r2SCAN meta-GGA gives trigonal MoSiC2 in P3m1, trigonal (remark: without LO-TO splitting) a highest phonon wavenumber at q = 0 (without LO–TO splitting) of 778 cm^-1.
PBEsol+D3(BJ) gives gallium antimonide a Poisson's ratio (Voigt–Reuss–Hill average) of 0.266, a HV (empirical estimate) of 4.839 GPa, an isotropic aggregate VP of 4.179 km s⁻¹, a vt (polycrystal) of 2.361 km s⁻¹ and a θD from the mean sound velocity of 258.5 K. As measured, it has a Poisson's ratio of 0.248 (isotropic average of measured elastic constants), a Knoop hardness of 4.48 GPa (sphalerite, varies by 0.27 GPa with indenter orientation), a longitudinal speed of sound of 4.3 km/s, a transverse speed of sound of 2.52 km/s and a Debye temperature of 265 K (bulk value).
DFT (PBEsol) predicts that orthorhombic KFeCl3 in Pnma, orthorhombic (-1.5% biaxial strain in the (010) plane) has a lattice parameter a of 8.455 angstrom, a length of lattice vector b of 3.777 angstrom, a c-axis length of 13.97 angstrom, a mass density of 2.996 g/cc, a mean nearest-neighbor separation of 2.535 angstrom and a minimum first-shell distance around K of 3.116 angstrom. In the lab, KFeCl3 (Pnma) shows a = 8.712, b = 3.845, c = 14.15 Å (diffraction, on the paper's own axes).
DFT (PBE) predicts that cubic Co2InSb in Fm-3m, cubic (at 4 GPa) has a magnetic moment of 0.34 Bohr magnetons per atom.
PBE+U gives anatase titanium dioxide in I41/amd, tetragonal a volume of 11.8 A^3/atom. Measurements on TiO2 (I41/amd) find a volume of 12.01 Å³/atom (diffraction).
DFT (PBE) gives silicon-II (+2% biaxial strain in the (001) plane) a lowest optical-branch frequency at the BZ center (negative for an imaginary mode) of 117.2 cm^-1.
r2SCAN meta-GGA gives Hf3TiB4 in Cmmm (remark: doubtful: it includes the strain energy of another functional's geometry) a ΔHf of -0.43 eV per atom.
SCAN gives hexagonal AgCo in P-6m2, hexagonal (on the lattice of RhCo) a magnetic moment of 0.85 Bohr magnetons per atom.
r2SCAN meta-GGA predicts that orthorhombic Sc3GaAl2N6 in Amm2, orthorhombic has a lattice parameter a of 4.433 angstrom, a length of lattice vector b of 3.464 angstrom, a c-axis length of 18.55 angstrom, a mass density of 3.994 g/cc, a mean nearest-neighbor separation of 1.974 angstrom and a minimum first-shell distance around Sc of 2.049 angstrom.
MACE-MPA-0 (machine-learned potential) gives trigonal HfGeSi2O8 in P3m1, trigonal a ΔHf of -2.75 eV per atom.
RPBE predicts that monoclinic ordered Hf0.5Zr0.5O2 in P21, monoclinic has a volume of 12.2 A^3/atom.
DFT (PBE) gives hexagonal Ni6PSn2 in P-62m, hexagonal a lowest optical-branch frequency at the BZ center (negative for an imaginary mode) of 98.54 cm^-1.
DFT (PBEsol) predicts that HfMoN2 in P-6m2 (+2% biaxial strain in the (0001) plane, other dimensions held) has a mean nearest-neighbor separation of 2.209 angstrom, a minimum first-shell distance around Mo of 2.187 angstrom and a largest Mo–ligand distance in the first coordination shell of 2.187 angstrom.
DFT (PBE) gives cubic scandium nitride in F-43m, cubic (on the lattice of GaN) a calculated bandgap of 2.39 eV. As measured, unstrained ScN (Fm-3m) has a band gap of 0.9 eV.
r2SCAN meta-GGA gives tetragonal CaHgBiF in P4/nmm, tetragonal a mass density of 8.399 g/cc, a mean nearest-neighbor separation of 2.730 angstrom, a lattice parameter a of 4.400 angstrom, a c-axis length of 9.574 angstrom and an average of the 8 shortest interatomic distances from the Hg site of 3.059 angstrom.
SevenNet-l3i5 (machine-learned potential) gives rhombohedral PbPtBr6 in R-3m, rhombohedral (remark: doubtful: it relaxed to a cell whose proportions differ from the given one's by over 8%) a volume of 36.4 A^3/atom.